First-principles data

HSEsol run on Ga2S3 in P42nm finished: mean atomic volume = 25.1 Å^3/atom [experiment: Ga2S3 (Cc): volume = 21.34 Å³/atom (294 K, diffraction)]
r²SCAN run on MgNi8Pt19Ag8 in P-3m1, no. 164 finished: mean atomic volume = 14.8 Å^3/atom
r²SCAN run on Cs2Rb2BaSrTh2O8 in Pma2, no. 28 finished: mean atomic volume = 20.8 Å^3/atom
r²SCAN+rVV10 run on olivine-type Mg2SiS4 finished: mean atomic volume = 19.8 Å^3/atom
r²SCAN+rVV10 run on V3F14 in P21/c, no. 14 finished: mean atomic volume = 13.5 Å^3/atom
r²SCAN run on Hf3Se2S4 in C2/m, no. 12 finished: mean atomic volume = 24.7 Å^3/atom
r²SCAN+rVV10 run on EuCu16Cd7Sn8Te24S8 in Cm finished: mean atomic volume = 27.5 Å^3/atom
r²SCANh run on Ba6SrPtSn8O24 in Amm2, no. 38 finished: mean atomic volume = 14.0 Å^3/atom